Computed values

When SrCaCrNbO6 (space group Pc) is calculated with GGA-PBEsol, the net magnetic moment μ is 0.00 μ_B/atom.
We ran r2SCAN+rVV10 on tetragonal BeGeSb2 (space group I-42d, tetragonal) and found that its ρ_calc is 5.38 g cm⁻³, its ΔE vs. competing phases is 15 meV/atom and its cohesive energy is 3.37 eV per atom.
We ran r2SCANh on cubic Mg15PdS16 (space group Im-3m, cubic) and found that its ρ_calc is 2.92 g cm⁻³ and its ΔE vs. competing phases is 37 meV/atom.
We ran r2SCAN+U on orthorhombic BaFe2O(PO4)2 (space group Pnma, orthorhombic) and found that its maximum local magnetic moment is 4.03 μB, its spontaneous magnetization is 0.00 T and its energy advantage of parallel spin alignment over the best alternative arrangement is -88 meV per magnetic atom.
We ran r²SCAN on a neutral O vacancy in monoclinic PbCu2O2 (space group C2/c, monoclinic) (O-rich) and found that its formation energy E_f is 3.41 eV.
We ran HSE06 on Cu2SiTe3 (space group Cc) and found that its calculated direct gap E_g^dir is 1.00 eV.
In the lab, MgAl2S4 (Pnma) shows a volume of 19.10 Å³/atom (diffraction). When spinel magnesium thioaluminate is calculated with r²SCAN, the volume is 18.8 Å^3/atom.
When the (101) surface plane of TiNiSi-type LaPtSn is calculated with r²SCAN (remark: on (101), O next to La, H to Pt), the r2SCAN final-state (FS) energy of H2O split into neighbouring adsorbates is -1.71 eV.
We ran r2SCAN+rVV10 on orthorhombic Mn2VO5 (space group Pnma, orthorhombic) and found that its formation energy is -2.31 eV per atom.
When the (001) surface plane of orthorhombic SrAcRh (space group Pnma, orthorhombic) is calculated with r²SCAN, the surface energy σ is 0.49 J/m^2.
We ran r²SCAN on W31Sn (space group Fm-3m) and found that its ρ_calc is 18.86 g cm⁻³, its ΔE vs. competing phases is 52 meV/atom, its cohesive energy is 7.77 eV per atom and its electronic DOS g(E_F) is 0.34 per eV per atom.
When the (170) surface plane of orthorhombic Cr2B3 (space group Cmcm, orthorhombic) is calculated with r²SCAN, the surface energy σ is 2.39 J/m^2.
When orthorhombic Li3Sr2Sn5 (space group Ibam, orthorhombic) is calculated with r²SCAN, the ρ_calc is 5.04 g cm⁻³, the ΔE vs. competing phases is 30 meV/atom, the cohesive energy is 2.98 eV per atom and the electronic DOS g(E_F) is 0.16 per eV per atom.
When the (121) surface plane of orthorhombic V5SiC2 (space group Immm, orthorhombic) is calculated with r²SCAN, the surface energy σ is 2.61 J/m^2.
When orthorhombic TaSi (space group Cmcm, orthorhombic) (no spin) is calculated with r²SCAN, the formation energy is -0.43 eV per atom.
When triclinic Ba16Mn7SnI48 (space group P-1, triclinic) is calculated with r2SCAN+U+rVV10, the formation energy is -1.66 eV per atom.
When the (150) surface plane of orthorhombic In5SnSb3Te (space group C222_1, orthorhombic) is calculated with r2SCAN+rVV10, the surface energy σ is 0.53 J/m^2.
In the lab, CdO (Fm-3m) shows a smallest direct gap of 2.3 eV (rocksalt, optical band gap) and a density of 8.15 g/cm³ (293 K, crystalline). When rock salt cadmium(II) oxide is calculated with HSE06, the calculated direct gap E_g^dir is 2.27 eV, the ρ_calc is 8.18 g cm⁻³ and the ΔE vs. competing phases is -302 meV/atom.
We ran r²SCAN on the (0001) surface plane of hexagonal perovskite Ba5Ta4O15 and found that its ionization potential is 4.98 eV.
When hexagonal SrPd6Sb4 (space group P-6m2, hexagonal) is calculated with r²SCAN, the shear modulus is 29 GPa and the Young's modulus is 79 GPa.
When the (12-31) surface plane of hexagonal Ta7Ru6B8 (space group P6/m, hexagonal) is calculated with BEEF-vdW, on RPBE's structures, the BEEF-vdW-computed energy of adsorption for CO is -1.99 eV.
We ran RPBE on the (101) surface plane of monoclinic VMn3P4 (space group Pm, monoclinic) and found that its ΔE_H (RPBE) is -0.14 eV, its ΔE_Cl (RPBE) is -0.52 eV and its difference in energy of adsorption (H minus Cl) at the GGA-RPBE level is 0.38 eV.
When the (111) surface plane of cubic FeCo (space group Fd-3m, cubic) is calculated with r²SCAN, the WF is 4.05 eV.
When the (311) surface plane of cubic HfPtZn2 (space group Fm-3m, cubic) is calculated with r²SCAN, the WF is 4.27 eV.